Calculated properties

Within r²SCAN+D3(BJ)-ATM, PdAl2 (Fm-3m) is found to have a DOS within ~0.2 eV of E<sub>F</sub> of 0.365 states/eV per atom and an avg. Fermi velocity v<sub>F</sub> of 11.12 10⁵ m/s.

KVSe2O8 (C2/m) was studied in SCAN, where its highest spin magnetic moment among all atomic sites equals 1.804 μ_B.

intermetallic Ca<sub>3</sub>MgGa<sub>16</sub> (Pm, no. 6) was studied in r²SCAN (remark: doubtful: it includes the strain energy of another functional's geometry), where its ΔH<sub>f</sub> equals -0.3 eV atom⁻¹.

In the lab, unstrained Cu2HfP2 (P-3m1) shows a = 3.799, c = 6.16 Å (powder). Within r²SCAN, Cu<sub>2</sub>HfP<sub>2</sub> (copper hafnium phosphide) (P-3m1, no. 164) (-1% biaxial strain in the (0001) plane) is found to have a lattice parameter along the a axis of 3.744 Å, a lattice parameter c of 6.178 Å, a volumetric mass density of 8.137 g cm⁻³, a mean nearest-neighbour distance of 2.357 Å, a shortest center-to-vertex distance in the P coordination polyhedron of 2.285 Å and a maximum first-shell P–neighbour separation r<sub>max</sub> of 2.647 Å.

Within r²SCAN+D3(BJ), InAlSb2 (P63mc) is found to have a volumetric mass density of 5.420 g cm⁻³, a mean nearest-neighbour distance of 2.705 Å, a lattice parameter along the a axis of 4.344 Å, a lattice parameter c of 14.45 Å and an average distance from the In site to its 3 nearest neighbors of 2.806 Å.

Pb4Si7C (P3m1) was studied in PET-MAD-S 1.6 (machine-learned potential) (remark: without LO-TO splitting), where its highest optical phonon frequency at Γ equals 487 cm⁻¹.

PbMn<sub>2</sub>Cl<sub>6</sub> (lead manganese chloride) (P-31m, no. 162) was studied in r²SCAN, where its ΔH<sub>f</sub> equals -1.5 eV atom⁻¹.

Within Stillinger-Weber (force field), ordered Cd<sub>0.2</sub>Hg<sub>0.8</sub>Se<sub>0.6</sub>Te<sub>0.4</sub> (Cm, no. 8) is found to have a modulus of rigidity (Hill average) of 17.73 GPa, an isotropic Young's modulus in the Voigt–Reuss–Hill (VRH) scheme of 47.27 GPa, a Poisson's ratio from the Hill-averaged bulk and shear moduli of 0.333, a longitudinal sound velocity v<sub>l</sub> (polycrystalline) of 3.031 km/s, a polycrystalline transverse sound velocity of 1.516 km/s and an elastic Debye temperature θ<sub>D</sub> of 162.4 K.

Within r²SCAN, CaCu<sub>3</sub>O<sub>4</sub> (calcium copper oxide) (Cmmm, no. 65) (-0.5% uniaxial strain along [010]) is found to have a lattice parameter along the a axis of 5.432 Å, a cell length b of 10.78 Å, a lattice parameter c of 3.274 Å, a volumetric mass density of 5.109 g cm⁻³, a mean nearest-neighbour distance of 1.987 Å and a shortest center-to-vertex distance in the O coordination polyhedron of 1.914 Å.

intermetallic LuCu<sub>2</sub>Ni<sub>2</sub>In (P-4m2, no. 115) was studied in r²SCAN, where its volumetric mass density equals 10.24 g cm⁻³, its mean nearest-neighbour distance equals 2.599 Å, its lattice parameter along the a axis equals 4.970 Å, its lattice parameter c equals 7.016 Å and its average distance from the Lu site to its 16 nearest neighbors equals 2.945 Å.

Within vdW-DF-cx, intermetallic W<sub>4</sub>Ir<sub>2</sub>PtAg (Pmm2, no. 25) (+0.5% biaxial strain in the (001) plane) is found to have a calculated band-gap energy of 0.0 eV.

In<sub>2</sub>K<sub>2</sub>O<sub>2</sub>TeS (Pmm2, no. 25) was studied in SevenNet-0 (machine-learned potential), where its modulus of rigidity (Hill average) equals 5.77 GPa, its isotropic Young's modulus in the Voigt–Reuss–Hill (VRH) scheme equals 16.30 GPa, its Poisson's ratio from the Hill-averaged bulk and shear moduli equals 0.412, its longitudinal sound velocity v<sub>l</sub> (polycrystalline) equals 3.207 km/s, its polycrystalline transverse sound velocity equals 1.238 km/s and its elastic Debye temperature θ<sub>D</sub> equals 138.4 K.